We ran DFT (PBEsol) on Mg<sub>2</sub>Zn<sub>3</sub>S<sub>3</sub>Se<sub>2</sub> [Cm, #8] and found that its highest zone-centre vibration of the computed cell is 356.9 cm⁻¹ and its energy of mixing from Zn5S3Se2 and Mg5S3Se2 in the Cm structure is 24.35 meV/atom. We ran hybrid DFT (HSE06) on AlGaSbBi [I2<sub>1</sub>2<sub>1</sub>2<sub>1</sub>, #24] and found that its theoretical band gap is 0.4 eV. When AgGaGeS₃Se [#1] (constrained to the NaGaGeSeS₃ lattice) is calculated with DFT (r2SCAN) (remark: without LO-TO splitting), the highest zone-center phonon frequency is 388 cm-1. When MgCeCo<sub>2</sub>P<sub>2</sub> (magnesium cerium cobalt phosphide) [P-3m1, #164] is calculated with DFT-LDA, the formation energy is -0.9 eV/atom. We ran PET-OMat-S (machine-learned potential) on Au<sub>2</sub>ZnGeTe<sub>4</sub> [I-4, #82] (lattice fixed to that of Ag<sub>2</sub>ZnGeTe<sub>4</sub>) and found that its lowest optical phonon at the zone centre (negative if imaginary) is 19.49 cm⁻¹. Experimentally, Cu2HgI4 (I-42m) has a band gap of 1.96 eV (film, optical measurement). We ran DFT (r2SCAN) on beta-copper tetraiodomercurate [I-42m, #121] and found that its theoretical band gap is 0.9 eV. When the Ni-Pd-Bi compound NiPd<sub>4</sub>Bi [C2/m, #12] is calculated with hybrid DFT (HSE06), the theoretical band gap is 0.0 eV. When Be2Hg2Se3Te [R3m] is calculated with DFT (PBEsol), the formation energy is -0.3 eV/atom. We ran DFT (PBEsol) on the Sc-Cu-Al compound Sc<sub>2</sub>CuAl [Amm2, #38] (remark: without LO-TO splitting) and found that its highest zone-center phonon frequency is 331 cm-1. We ran DFT (r2SCAN) on TaHfSi<sub>2</sub>P<sub>2</sub> [P4mm, #99] (lattice fixed to that of TaNbSi<sub>2</sub>P<sub>2</sub>) and found that its density of states within about 0.2 eV of the Fermi level is 0.196 states/eV per atom, its Drude plasma energy (mean over directions) is 4.140 eV, its Drude plasma energy (in the basal plane) is 4.807 eV, its Drude plasma energy (along c) is 2.282 eV, its resistivity times mean free path, ρλ (mean over directions) is 21.33 10⁻¹⁶ Ω m² and its resistivity times mean free path, ρλ (in the basal plane) is 16.38 10⁻¹⁶ Ω m². We ran MACE-MPA-0+D3(BJ) (machine-learned potential) on BeZn<sub>3</sub>S<sub>4</sub> (beryllium zinc sulfide) [P-43m, #215] and found that its longitudinal speed of sound in a polycrystal is 5.975 km/s, its transverse speed of sound in a polycrystal is 3.164 km/s and its elastic Debye temperature is 401.7 K. When MgYGaO<sub>4</sub> (magnesium yttrium gallium oxide) [Imma, #74] is calculated with HLE17 (remark: doubtful), the hole mass (harmonic mean over directions) is 2.329 m_e. We ran DFT (PBEsol) on AlGa3P2Bi2 [C2] and found that its shear modulus (Hill average) is 34.15 GPa, its Young's modulus (Hill average) is 86.08 GPa, its highest zone-centre vibration of the computed cell is 414.8 cm⁻¹, its energy of mixing from Al2PBi and Ga2PBi in the I-42d structure is 2.908 meV/atom, its Poisson's ratio (Hill average) is 0.260 and its longitudinal speed of sound in a polycrystal is 4.225 km/s. We ran DFT (r2SCAN) on Ge<sub>3</sub>Si<sub>2</sub> [Imm2, #44] and found that its volume is 22 Å³/atom. When WMo<sub>2</sub>S<sub>5</sub>Te [P3m1, #156] (under biaxial strain of +1% in the (0001) plane) is calculated with GFN1-xTB (tight binding) (remark: doubtful: it relaxed to a cell whose proportions differ from the given one's by over 8%; without LO-TO splitting), the highest zone-center phonon frequency is 439 cm-1. In the lab, Na2ZnO2 (phase not stated) shows a formation enthalpy of -188 kcal/mol (298 K). We ran DFT (PBEsol) on Na<sub>2</sub>ZnO<sub>2</sub> (sodium zinc oxide) [R-3m, #166] and found that its formation energy is -1.1 eV/atom. When Al<sub>6</sub>P<sub>2</sub>AsSb<sub>3</sub> [P3m1, #156] is calculated with PET-OMat-S (machine-learned potential), the formation energy is -0.3 eV/atom. When Ca<sub>2</sub>SeF<sub>2</sub> [I4/mmm, #139] is calculated with DFT (r2SCAN), the mean electronic relative permittivity is 3.952, the long-wavelength refractive index (mean over directions) is 1.988 and the birefringence (extraordinary less ordinary index) is -0.224. When Na<sub>3</sub>SeO<sub>4</sub>F [P-43m, #215] is calculated with SevenNet-0 (machine-learned potential), the volume is 15 Å³/atom. We ran hybrid DFT (HSE06) on Ta<sub>5</sub>As<sub>2</sub>P<sub>3</sub> [P-6m2, #187] and found that its density of states within about 0.2 eV of the Fermi level is 0.107 states/eV per atom. We ran DFT (r2SCAN) on chalcopyrite zinc silicon diphosphide (under biaxial strain of +0.5% in the (001) plane) and found that its volume is 19 Å³/atom. When Nb<sub>2</sub>Si<sub>3</sub>C<sub>5</sub> [P3m1, #156] is calculated with hybrid DFT (HSE06), the formation energy is 0.0 eV/atom. We ran DFT (PBEsol) on PbCd<sub>3</sub>Se<sub>2</sub>Te<sub>2</sub> [Amm2, #38] and found that its transverse speed of sound in a polycrystal is 1.432 km/s and its elastic Debye temperature is 151.7 K. We ran DFT (r2SCAN) on SrPdO3 [C2/m] (+2% biaxial strain in the (010) plane, other dimensions held) and found that its static dielectric constant is 20. We ran DFT (r2SCAN) on HgBiP (mercury bismuth phosphide) [R3m, #160] (remark: doubtful: it relaxed to a cell whose proportions differ from the given one's by over 8%) and found that its lowest optical phonon at the zone centre (negative if imaginary) is 21.87 cm⁻¹. When Fe6CoNi2Pd3 [C2/m] is calculated with PET-OMat-S (machine-learned potential), the volume is 13 Å³/atom. When the V-Mo compound V<sub>2</sub>Mo [I4/mmm, #139] is calculated with OFR2, the density of states within about 0.2 eV of the Fermi level is 1.226 states/eV per atom and the mean Fermi velocity is 3.854 10⁵ m/s. When hcp indium metal is calculated with HISS, the lowest optical phonon at the zone centre (negative if imaginary) is 32.22 cm⁻¹. Experiment gives CdTe (F-43m) at ambient pressure a volume of 34.01 Å³/atom (diffraction). When wurtzite cadmium(II) telluride (at p = 2 GPa) is calculated with HSEsol, the volume is 33 Å³/atom. We ran DFT (r2SCAN) on the Ba-Pd-In-Al compound BaPdInAl<sub>2</sub> [I4mm, #107] and found that its formation energy is -0.5 eV/atom. We ran SCAN+rVV10 on VRu2Zn [P4/mmm] and found that its density of states within about 0.2 eV of the Fermi level is 0.629 states/eV per atom and its mean Fermi velocity is 3.722 10⁵ m/s. When CaCu<sub>2</sub>GeS<sub>4</sub> [I222, #23] is calculated with evGW0@r²SCAN, the theoretical smallest direct gap is 2.277 eV.